Computed values

| Compound | Symmetry | Case | Theory | Remark | Result | expt. |
|---|---|---|---|---|---|---|
| ZnPbF6 | R-3, no. 148 | - | mBJ | - | calculated maximum gap around the Fermi energy 5.280 eV; calculated energy separation between the highest filled and lowest empty states 3.539 eV | - |
| Sn4Ge4SSe7 | Pm | neutral Sn vacancy (site 3 of 3), 32-atom cell | rVV10 | doubtful | calculated maximum gap around the Fermi energy 0.306 eV | - |
| InAl3PAs3 | Pm, no. 6 | Se replacing P (Se_P) (site 2 of 2), 1-in-4 replacement | MVS | - | calculated maximum gap around the Fermi energy 1.923 eV; calculated energy separation between the highest filled and lowest empty states 0.000 eV | - |
| CuC2N3 | Cmcm, no. 63 | - | rev-vdW-DF2 | - | calculated maximum gap around the Fermi energy 2.088 eV; calculated energy separation between the highest filled and lowest empty states 2.088 eV | - |
| W2Mo2S5Te3 | P3m1, no. 156 | neutral S-on-Te antisite defect (S_Te) (site 2 of 3), 48-atom supercell | HSE06 | - | calculated maximum gap around the Fermi energy 0.328 eV; calculated energy separation between the highest filled and lowest empty states 0.328 eV | - |
| NaBa4CuC2O10 | I-42m, no. 121 | - | MS-B86bl | doubtful | calculated maximum gap around the Fermi energy 1.840 eV | - |
| SrSnF6 | R-3, no. 148 | neutral Sn-on-Sr antisite defect (Sn_Sr), 32-atom supercell | PBEsol | - | calculated maximum gap around the Fermi energy 3.864 eV; calculated energy separation between the highest filled and lowest empty states 3.864 eV | - |
| Mg3Zn4S7 | Cm, no. 8 | neutral F at an interstitial site (F_i), 42-atom supercell | r2SCAN | - | calculated maximum gap around the Fermi energy 3.215 eV; calculated energy separation between the highest filled and lowest empty states 0.000 eV | - |
| wurtz-stannite MgCu2SiS4 | - | Cr replacing Cu (Cr_Cu), 1-in-8 replacement | RS-DDH | - | calculated maximum gap around the Fermi energy 2.206 eV; calculated energy separation between the highest filled and lowest empty states 2.206 eV; net μ_spin per cell 5 μB; largest local magnetic moment (spin contribution) 3.974 μB | undoped MgCu2SiS4 (Pmn21): band gap = 3.2 eV (powder, UV/Vis/NIR diffuse reflectance) |
| berndtite (SnS2) | P-3m1, no. 164 | Si replacing Sn (Si_Sn), 16.7% Si doping | TPSSh | - | calculated maximum gap around the Fermi energy 1.990 eV; calculated energy separation between the highest filled and lowest empty states 1.990 eV | undoped SnS2 (P-3m1): band gap = 2.29 eV (300 K, piezoreflectance) |
| CaF2 | Fm-3m | - | DSH | - | calculated maximum gap around the Fermi energy 13.15 eV; calculated energy separation between the highest filled and lowest empty states 13.15 eV | band gap = 12.0 eV (approximate value) |
| chalcopyrite ZnSiAs2 | - | Ge replacing Si (Ge_Si), 1-in-8 replacement | evGW0@PBEsol | - | calculated maximum gap around the Fermi energy 1.179 eV; calculated energy separation between the highest filled and lowest empty states 1.179 eV | undoped ZnSiAs2 (chalcopyrite, I-42d): band gap = 1.74 eV (300 K) |
| MgS2O7 | P-1, no. 2 | - | optB88-vdW | - | calculated maximum gap around the Fermi energy 5.285 eV; calculated energy separation between the highest filled and lowest empty states 5.285 eV | - |
| KLiPdCl6 | P312 | - | HSE06 | - | calculated maximum gap around the Fermi energy 2.769 eV; calculated energy separation between the highest filled and lowest empty states 2.769 eV | - |
| Pd2GeO6 | - | sheet | HSE06 | - | calculated maximum gap around the Fermi energy 3.376 eV; calculated energy separation between the highest filled and lowest empty states 3.376 eV | - |
| MgHg2SSe2 | Cmc21, no. 36 | In replacing Hg (In_Hg), 1-in-12 replacement | HSE06 | - | calculated maximum gap around the Fermi energy 1.192 eV; calculated energy separation between the highest filled and lowest empty states 0.000 eV | - |